DFT results

GGA-PBEsol run on hexagonal Na (P6_3/mmc, hexagonal) finished: bulk modulus = 9 GPa [experiment: Na (phase not stated): bulk modulus = 6.8 GPa (measurement temperature between 1 and 300 K)]
GGA-PBEsol run on epsilon-ZrH2 (I4/mmm, tetragonal), P = 5 GPa finished: bulk modulus = 160 GPa [experiment: ZrH2 (body-centred tetragonal, I4/mmm) at ambient pressure: bulk modulus = 119 GPa (powder, synchrotron X-ray diffraction in diamond anvil cell)]
GGA-PBEsol run on tetragonal B3N2As (I-4m2, tetragonal) finished: bulk modulus = 256 GPa
PET-OMAD-S (machine-learned potential) run on cubic Al4As3P (P-43m, cubic) finished: bulk modulus = 71 GPa
PET-OMAD-S (machine-learned potential) run on cubic Sc4S3N (Pm-3m, cubic) finished: bulk modulus = 116 GPa
GGA-PBEsol run on cubic Ti4C3N (Pm-3m, cubic) finished: bulk modulus = 276 GPa
r²SCAN run on tetragonal NbHfGe2 (P4/mmm, tetragonal) finished: bulk modulus = 135 GPa
DFT-LDA run on fcc La (Fm-3m, cubic) finished: bulk modulus = 29 GPa [experiment: bulk modulus = 23.1 GPa (fcc)]
GGA-PBEsol run on ScInN2 (P-4m2), -0.5% biaxial strain in the (001) plane finished: bulk modulus = 143 GPa
PET-OMat-S (machine-learned potential) run on KNaTe (P4/nmm) finished: bulk modulus = 16 GPa
GGA-PBEsol run on cubic Li3Sb (Fm-3m, cubic) finished: bulk modulus = 34 GPa
GGA-PBEsol run on rock-salt YS finished: bulk modulus = 105 GPa [experiment: bulk modulus = 96.95 GPa (single crystal, from ultrasonic single-crystal elastic constants)]